Simulation summary

| crystal | symmetry | system | theory | remark | result | experiment |
|---|---|---|---|---|---|---|
| CsKBi₂O₄ | C2, no. 5 | - | r2SCAN+D3(BJ) | - | average ε∞ 3.672; long-wavelength index of refraction (isotropic average) 1.916 | - |
| LuTaO4 | Cmc21 | - | HLE16 | - | average ε∞ 4.392; long-wavelength index of refraction (isotropic average) 2.096 | LuTaO4 (M'-type fergusonite, P2/a, P2/c): electronic permittivity 4.18 (ceramic, 300 K, infrared reflectivity fit) |
| Ruddlesden-Popper Sr₂TiO₄ | - | - | SG4 | - | average ε∞ 5.054; long-wavelength index of refraction (isotropic average) 2.248; birefringence Δn (ne − no) -0.073 | electronic permittivity 4.5 (powder, infrared reflectivity fit) |
| InGaAl₂P₄ | I4̄, no. 82 | - | PBEsol | - | average ε∞ 9.495; long-wavelength index of refraction (isotropic average) 3.081 | - |
| Cs₂TeCl₄Br₂ | I4/mmm, no. 139 | - | HLE16 | - | average ε∞ 2.857; long-wavelength index of refraction (isotropic average) 1.690; birefringence Δn (ne − no) 0.091 | - |
| Cu₂InAlS₃Se | P1, no. 1 | - | PBEsol | doubtful | average ε∞ 8.927; long-wavelength index of refraction (isotropic average) 2.988 | - |
| In₄S₄TeSe | Imm2, no. 44 | [010], [001] shear strain component = +3% | r2SCAN+D3(BJ) | - | average ε∞ 4.971; long-wavelength index of refraction (isotropic average) 2.230 | - |
| KRbSiF₂Cl₄ | Cm, no. 8 | - | r2SCAN | - | average ε∞ 2.351; long-wavelength index of refraction (isotropic average) 1.533 | - |
| ordered Ba₀.₅Ca₀.₅O₂ | C2/m, no. 12 | - | r2SCAN+D3(BJ) | - | average ε∞ 3.364; long-wavelength index of refraction (isotropic average) 1.834 | - |
| Al₃GaC₂O₂ | Fmm2, no. 42 | +1.6% strain along the [010] axis, no transverse cell relaxation | AM05 | doubtful | average ε∞ 5.806; long-wavelength index of refraction (isotropic average) 2.410 | - |
| NaMgBN₂ | I4̄m2, no. 119 | -2.25% strain along the [001] axis, no transverse cell relaxation | LDA | - | average ε∞ 3.087; long-wavelength index of refraction (isotropic average) 1.757; birefringence Δn (ne − no) 0.233 | - |
| Cs₂Rb₄OTe₂ | C2/m, no. 12 | - | PBEsol | - | average ε∞ 4.365; long-wavelength index of refraction (isotropic average) 2.089 | - |